{"compound": "ScGaAl2N4", "space_group": "No. 65", "system": "(100) in-plane biaxial strain of -1%", "method": "DFT-PBEsol", "average volume per atom [Å3/atom]": 9}
{"compound": "RaBaSe2", "space_group": "R-3m", "method": "DFT-r2SCAN", "average volume per atom [Å3/atom]": 38}
{"compound": "RuPt7", "space_group": "Fm-3m", "method": "revTPSS", "average volume per atom [Å3/atom]": 15}
{"compound": "PdCl4", "space_group": "No. 109", "method": "DFT-PBEsol", "average volume per atom [Å3/atom]": 22}
{"compound": "Zn3SSe2", "space_group": "No. 119", "system": "(001) in-plane biaxial strain of +1.6%", "method": "PBEsol+D3", "average volume per atom [Å3/atom]": 21}
{"compound": "GdSiO", "space_group": "No. 12", "method": "DFT-PBEsol", "average volume per atom [Å3/atom]": 17}
{"compound": "Ta6Zn2AlIn3", "space_group": "No. 107", "method": "PET-OMAD-S (machine-learned potential)", "average volume per atom [Å3/atom]": 17}
{"compound": "SrMg5", "space_group": "No. 216", "method": "DFT-PBEsol", "average volume per atom [Å3/atom]": 27}
{"compound": "Ge7S5SeTe", "space_group": "No. 160", "method": "MACE-MPA-0 (machine-learned potential)", "remark": "doubtful: it relaxed to a cell whose proportions differ from the given one's by over 8%", "average volume per atom [Å3/atom]": 23}
{"compound": "RbSnAlF6", "space_group": "No. 1", "method": "AM05", "average volume per atom [Å3/atom]": 16}
{"compound": "Ba2Mg2TeSe3", "space_group": "Pm", "method": "SevenNet-l3i5 (machine-learned potential)", "average volume per atom [Å3/atom]": 30}
{"compound": "orthorhombic BaSi2", "method": "PET-OMat-S (machine-learned potential)", "average volume per atom [Å3/atom]": 30, "expt.": "volume 29.03 Å³/atom (diffraction)"}
{"compound": "Y4Sn2N", "space_group": "No. 139", "method": "DFT-PBEsol", "average volume per atom [Å3/atom]": 24}
{"compound": "NbIr2Ga", "space_group": "No. 139", "method": "DFT-r2SCAN", "average volume per atom [Å3/atom]": 15}
{"compound": "CuSn2", "space_group": "No. 225", "method": "LDA+SOC", "average volume per atom [Å3/atom]": 21}
{"compound": "LuTaN2", "space_group": "No. 194", "method": "PET-MAD-S 1.6 (machine-learned potential)", "average volume per atom [Å3/atom]": 12}
{"compound": "Ba2LuPO6", "space_group": "No. 225", "system": "(001) in-plane biaxial strain of +1.6%", "method": "HISS+SOC", "average volume per atom [Å3/atom]": 13}
{"compound": "HfZr2Ti3N6", "space_group": "No. 12", "method": "DFT-PBEsol", "remark": "doubtful: it relaxed to a cell whose proportions differ from the given one's by over 8%", "average volume per atom [Å3/atom]": 11}
{"compound": "ordered Mg0.2Zn0.8S", "space_group": "No. 119", "method": "DFT-r2SCAN", "average volume per atom [Å3/atom]": 20}
{"compound": "SrCdAg5", "space_group": "No. 119", "method": "DFT-PBEsol", "average volume per atom [Å3/atom]": 20}
{"compound": "Sr2TeH2", "space_group": "I4/mmm", "method": "MS2", "average volume per atom [Å3/atom]": 23}
{"compound": "ordered In0.75Al0.25N", "space_group": "No. 160", "method": "HISS", "average volume per atom [Å3/atom]": 14}
{"compound": "ScZn2", "space_group": "No. 164", "method": "DFT-r2SCAN", "average volume per atom [Å3/atom]": 17}
{"compound": "YSc2In3Se6", "space_group": "C2/m", "method": "DFT-PBEsol", "average volume per atom [Å3/atom]": 25}